With LDA (VWN), we obtain for HfCo₂Si₂ (I4/mmm) an electronic density of states near the Fermi level (within about 0.2 eV) of 0.507 states/eV per atom.
With HSEsol, we obtain for a sheet of WO2 a calculated band gap of 2.1 eV.
Calculations on Pb₄SSeTe₂ (C2/m) (-0.75% strain applied along the [100] axis) with rev-vdW-DF2 (remark: doubtful) yield a direction-averaged hole mass mh (harmonic mean) of 0.132 m_0.
Calculations on Sn₂AuCu₃Ag₂ (Pm) with DFT (LDA) yield a cell length a of 4.951 angstrom, a b of 4.458 angstrom, a c-axis length of 5.670 angstrom, a crystal density of 11.16 g/cc, an average distance from each atom to its closest neighbor of 2.720 angstrom and a β (conventional cell) of 90.49 deg.
Calculations on vacancy-ordered double perovskite Rb2SnCl6 (Fm-3m) (+3% uniaxial strain along [110]) with MACE-MPA-0 (machine-learned potential) yield a V/N of 32 A^3/atom. When unstrained Rb2SnCl6 (Fm-3m) is measured, the volume is 28.94 Å³/atom (diffraction).
Calculations on ordered W₀.₇₅Mo₀.₂₅O₃ (P4) with DFT-PBEsol (remark: doubtful) yield a direction-averaged hole mass mh (harmonic mean) of 1.795 m_0.
Calculations on ordered GaSe₀.₇₅S₀.₂₅ (P3m1) (biaxial ε∥ = +1%, (0001) plane) with SevenNet-0+D3(BJ) (machine-learned potential) yield a V/N of 24 A^3/atom.
With DFT-PBE, we obtain for KH₂PO₃S (Cm) a V/N of 15 A^3/atom. Measurements on it find a volume of 14.40 Å³/atom (293 K, diffraction).
With mBJ, we obtain for NiMgO₂ (R3̄m) (biaxial ε∥ = +2.4%, (0001) plane) (remark: doubtful) an electron band mass of 2.36 m_0.
Calculations on α-quartz silica (+2% biaxial strain in (0001), no Poisson relaxation) with PET-OMAD-S (machine-learned potential) yield a wavenumber of the lowest-lying optical phonon at the Brillouin zone centre (negative if imaginary) of 110.6 cm⁻¹.
With DFT (r2SCAN), we obtain for ordered Sn₀.₂Si₀.₈C (P3m1) (biaxial ε∥ = -3.6%, (0001) plane) a wavenumber of the lowest-lying optical phonon at the Brillouin zone centre (negative if imaginary) of 105.9 cm⁻¹.
With r2SCAN+D3(BJ), we obtain for Se₃Cl₂ (P2₁/c) (+2.4% strain along [100], no Poisson relaxation) an average distance from each atom to its closest neighbor of 2.302 angstrom, a minimum first-shell distance around Se of 2.219 angstrom and a longest Se bond length in the first coordination shell of 2.521 angstrom.
Calculations on EuY2O4 (Fd-3m) with PBE+U yield a magnetization M of 1.0 μB/atom.
Calculations on TaVN2 (Pmm2) with DFT (r2SCAN) yield a crystal density of 11.05 g/cc, an average distance from each atom to its closest neighbor of 2.141 angstrom, a cell length a of 2.781 angstrom, a b of 2.862 angstrom, a c-axis length of 4.908 angstrom and an average Ta-site bond length (6 nearest neighbors) of 2.171 angstrom.
With SevenNet-l3i5 (machine-learned potential), we obtain for RuCo₃GeSi₃ (R3) a polycrystalline shear modulus in the Voigt-Reuss-Hill approximation of 68.96 GPa, an aggregate Young's modulus Y (VRH) of 183.4 GPa, an elastic stiffness coefficient c11 of 273.1 GPa, an elastic stiffness coefficient c12 of 131.6 GPa, an elastic stiffness coefficient c13 of 126.7 GPa and an elastic stiffness coefficient c33 of 297.9 GPa.
Calculations on MgSiAs₂O₈ (Amm2) (+1% strain applied along the [010] axis) with PET-MAD-S 1.6 (machine-learned potential) yield a V/N of 11 A^3/atom.